{"formula": "Ir1 Li1 Se2", "sg": "R-3m", "case": "at the lattice parameters of LiIrS2", "xc": "PBEsol", "computed direct band gap [eV]": 0.812}
{"formula": "α-Zr", "sg": "P6_3/mmc", "xc": "optB88-vdW", "computed band gap [eV]": 0.00, "experiment": "band gap = 0 eV (a metal, no gap)"}
{"formula": "NaAg2BiBr4Cl2", "sg": "P1", "xc": "PBEsol", "formation energy from the elements [eV/atom]": -0.88}
{"formula": "Pb1 Se2", "sg": "Pa-3", "case": "biaxial ε∥ = +2.4%, (111) plane", "xc": "HSE06", "mean atomic volume [Å^3/atom]": 32.0}
{"formula": "Au1 H1 Te1", "sg": "P-1", "xc": "rVV10", "computed band gap [eV]": 0.00}
{"formula": "fcc Pd", "xc": "PBEsol+DMFT", "maximum PM-phase persistent d-shell moment [μB]": 0.135, "instantaneous d-shell moment (maximum over sites) [μB]": 0.734, "quasiparticle mass enhancement factor m*/mb": 1.290}
{"formula": "Hf4 N1 O1", "sg": "Cmmm", "case": "at the lattice parameters of Hf4CN", "xc": "HISS+SOC", "computed band gap [eV]": 0.00}
{"formula": "B4 Ni1 Ti1", "sg": "Cmmm", "xc": "r2SCAN", "electronic DOS in a window of about ±0.4 eV centered on the Fermi energy [states/eV per atom]": 0.297}
{"formula": "Pt", "sg": "I4/mmm", "xc": "rSCAN", "electronic DOS in a window of about ±0.2 eV centered on the Fermi energy [states/eV per atom]": 1.078, "Fermi-surface average of vF [10⁵ m/s]": 6.852}
{"formula": "Ga1 In1 Ti2 Zn2", "sg": "P-6m2", "xc": "PBEsol", "electronic DOS in a window of about ±0.2 eV centered on the Fermi energy [states/eV per atom]": 0.350, "Hill-averaged shear modulus GH [GPa]": 72.21, "VRH Young's modulus [GPa]": 178.8, "elastic stiffness c11 [GPa]": 213.9, "elastic stiffness c12 [GPa]": 93.37, "elastic stiffness c13 [GPa]": 54.47}
{"formula": "As1 Mo3 P2", "sg": "P-6m2", "xc": "HSE06", "computed band gap [eV]": 0.00}
{"formula": "Rb1 Sc1 Te2", "sg": "P6_3/mmc", "case": "biaxial ε∥ = -0.8%, (0001) plane", "xc": "HSE06", "computed band gap [eV]": 1.61}
{"formula": "Mo1 Nb3 Ni3 Ru3 W2", "sg": "P-1", "xc": "HSE06", "computed band gap [eV]": 0.00}
{"formula": "Hf1 S8 Ti2 Zr1", "sg": "P3m1", "xc": "rVV10", "formation energy from the elements [eV/atom]": -1.55}
{"formula": "Ca1 Sc1 Zn4", "sg": "Pmmm", "case": "biaxial ε∥ = +2%, (001) plane", "xc": "HSE06", "computed band gap [eV]": 0.00}
{"formula": "Ag1 Cu1 Mg1 Sn1 Te4", "sg": "I-4", "case": "under uniaxial strain of +1% in the [001] direction", "xc": "MACE-MPA-0 (machine-learned potential)", "softest optical mode frequency at q = 0 (negative if unstable) [cm^-1]": 38.76}
{"formula": "Ga4 Lu1 N5", "sg": "I4/m", "xc": "r²SCAN+D3(BJ)-ATM", "effective mass of electrons [mₑ]": 0.27}
{"formula": "Hf1 S3 Te1 Zr1", "sg": "Cm", "case": "biaxial ε∥ = -1.5%, (100) plane", "xc": "rVV10", "electronic DOS in a window of about ±0.2 eV centered on the Fermi energy [states/eV per atom]": 0.143, "ΔE vs. the undeformed cell [meV per atom]": 4.559, "mean in-plane normal stress in the tension-positive convention [GPa]": -1.872}
{"formula": "Ga3 S2 Se1 Te3 Tl3", "sg": "P1", "case": "P = 3 GPa", "xc": "PET-OMAD-S+D3(BJ) (machine-learned potential)", "softest optical mode frequency at q = 0 (negative if unstable) [cm^-1]": 31.89}
{"formula": "Al1 Cu1 Nb4", "sg": "I422", "xc": "r²SCAN-L", "electronic DOS in a window of about ±0.4 eV centered on the Fermi energy [states/eV per atom]": 0.923}
{"formula": "FrBrCl", "sg": "C2/m", "case": "at 3 GPa", "xc": "PET-MAD-S 1.6+D3(BJ) (machine-learned potential)", "mean atomic volume [Å^3/atom]": 35.0}
{"formula": "InAl4P3Sb2", "sg": "R3m", "xc": "r2SCAN", "effective mass of electrons [mₑ]": 0.38}
{"formula": "Ga2 N1 Sb1", "sg": "Pmc2_1", "case": "+2.4% strain along [100], no Poisson relaxation", "xc": "HSE06", "computed band gap [eV]": 0.00}
{"formula": "Cu2 Ga1 Zr1", "sg": "Fm-3m", "xc": "SevenNet-0 (machine-learned potential)", "formation energy from the elements [eV/atom]": -0.31}
{"formula": "BaSr3O8", "sg": "Immm", "xc": "PBEsol", "effective mass of electrons [mₑ]": 0.60}
{"formula": "Co1 Cu1 Zn1 Zr1", "sg": "F-43m", "xc": "rSCAN", "electronic DOS in a window of about ±0.2 eV centered on the Fermi energy [states/eV per atom]": 0.453, "Fermi-surface average of vF [10⁵ m/s]": 3.857, "DOS spin polarization near EF [%]": 12.52, "largest single-site spin moment (m_max) [μB]": 1.595}
{"formula": "AuYTe2", "sg": "R3m", "case": "on the lattice of AgYTe2", "xc": "r²SCAN+D3(BJ)", "electronic DOS in a window of about ±0.2 eV centered on the Fermi energy [states/eV per atom]": 0.046}
{"formula": "O7 Sb2 Sc2 Sr1", "sg": "R32", "xc": "r2SCAN", "softest optical mode frequency at q = 0 (negative if unstable) [cm^-1]": 39.05, "⟨ε∞⟩": 3.423, "isotropically averaged refractive index n(λ → ∞)": 1.850}
{"formula": "B1 Pt2", "sg": "P6_3/mmc", "xc": "r2SCAN", "mean atomic volume [Å^3/atom]": 12.8}
{"formula": "Mg2In2O5", "sg": "R3m", "xc": "MACE-MPA-0 (machine-learned potential)", "mean atomic volume [Å^3/atom]": 13.4}
{"formula": "Ca1 O6 Pt1 Rh1", "sg": "P312", "xc": "HSE06", "elastic stiffness c44 [GPa]": 42.03, "largest single-site spin moment (m_max) [μB]": 1.097, "Poisson's ratio from the Hill-averaged bulk and shear moduli": 0.311, "longitudinal sound speed in the polycrystalline material [km/s]": 5.268, "transverse sound velocity vt of the polycrystalline aggregate [km/s]": 2.758, "elastic-constant Debye temperature TD [K]": 393.0}
{"formula": "Al1 Ta4 W3", "sg": "Pmmm", "xc": "r2SCAN", "electronic DOS in a window of about ±0.2 eV centered on the Fermi energy [states/eV per atom]": 0.511}